DFT results

ZnSeO3 (Pbca) by BEEF-vdW → volume per atom 14.7 Å3/atom [experiment: volume 13.40 Å³/atom (diffraction)]
monoclinic Pt$_3$Ta (P2$_1$/m) by HSE06 → volume per atom 15.4 Å3/atom [experiment: volume 15.35 Å³/atom (diffraction)]
cubic Bi$_4$Pd$_3$Ce$_3$ (I-43d) by r2SCAN+D4 → volume per atom 25.5 Å3/atom
Ba2V2Te2O11 (P21/m) by r2SCAN+rVV10 → volume per atom 15.9 Å3/atom [experiment: volume 16.18 Å³/atom (293 K, diffraction)]
rocksalt CrN (Fm-3m) by r2SCAN+D4 → volume per atom 8.8 Å3/atom [experiment: volume 8.92 Å³/atom (diffraction)]
tetragonal TlS (I4/mcm) by B3LYP → volume per atom 29.8 Å3/atom [experiment: volume 25.76 Å³/atom (diffraction)]
CrB-type NiB by MS2 → volume per atom 7.9 Å3/atom [experiment: volume 8.02 Å³/atom (diffraction)]
tetragonal CuBaSF (P4/nmm) by LAK → volume per atom 19.8 Å3/atom
ThRh3 (Pm-3m) by r2SCANh → volume per atom 17.1 Å3/atom [experiment: volume 17.73 Å³/atom (diffraction)]
rocksalt CaS (Fm-3m) by PBE+D3 → volume per atom 22.4 Å3/atom [experiment: volume 23.03 Å³/atom (diffraction)]
orthorhombic ThSi (Pnma) by PET-OMATPES (a learned potential that was trained on r2SCAN), at its own relaxed structure and not DFT's → volume per atom 24.4 Å3/atom [experiment: volume 24.08 Å³/atom (diffraction)]
TiCl4 (P21/c) by BLYP (remark: it relaxed far from the starting structure) → volume per atom 176.2 Å3/atom [experiment: volume 29.62 Å³/atom (150 K, diffraction)]